First-principles data

Ba3 O6 Sc2 [I4/mmm] by the study of doping limits (r2SCAN, against HSE06's band edges) -> n-type doping limit below the conduction-band bottom -0.06 eV, p-type doping limit above the valence-band top 0.30 eV
Rh1 Si1 [P2$_{1}$/c] by r²SCAN -> net magnetic moment 0.00 μB/atom
Cu1 Fe3 O12 Sr4 [Im$\bar{3}$m] by r2SCAN+U -> density 5.64 g/cm³, energy above competing phases 41 meV/atom, states at Fermi level 0.33 per eV per atom
stibiotantalite (TaSbO$_{4}$), no spin by HSE -> computed band gap 4.18 eV; vs expt.: TaSbO4 (Pna21): band gap 3.7 eV (powder, diffuse reflectance)
Ba4 Ir3 O10 [Cmce] by r²SCAN (remark: the magnetic order is undecided) -> largest atomic moment 0.21 μB, magnetisation 0.05 T, size of the spin polarisation at Fermi level 97 %, lead of parallel spins over the best other order 0.0 meV per magnetic atom
Ag8 Hg16 In7 Nb1 Se32 (110) surface [P1] by r2SCAN+rVV10 (remark: perhaps lowered by a distortion) -> surface energy 0.42 J/m2
LuOI [P4/nmm] by G₀W₀@r2SCAN -> computed band gap by G0W0 5.12 eV
δ-Cr (211) surface, no spin by r²SCAN -> surface energy 3.77 J/m2; vs expt.: Cr (bcc, Im-3m): mean surface energy 2.2 J/m²
Ca1 P1 Sb1 Si1 [I2$_{1}$2$_{1}$2$_{1}$], neutral vacant silicon site by r²SCAN -> change of the net moment by a vacancy 0.00 μB
Gd1 Te3 [Cmcm] by r2SCAN+rVV10 -> computed band gap 0.00 eV
O3 Si1 Sn1 [P2/c] by r2SCAN0 -> computed least direct gap 4.25 eV, density 4.40 g/cm³, energy above competing phases 64 meV/atom
trigonal Ti$_{2}$C [R$\bar{3}$m] by r²SCAN -> shear modulus 69 GPa, Young's modulus 178 GPa
Hf1 Mg1 N2 [I4$_{1}$/amd], bismuth on the hafnium site by the study of a defect (r2SCAN, against HSE06's band edges) -> defect's formation energy in mid-gap, under the growth that favours it 4.22 eV
Ge2 La1 Ni3 (110) surface [Imma], no spin by r²SCAN -> work function 3.70 eV
BaHf4Se8 [R-3m] by r2SCAN+rVV10 -> shear modulus 25 GPa, Young's modulus 61 GPa
HgMoO4 [I41/a] by HSE -> computed band gap 3.13 eV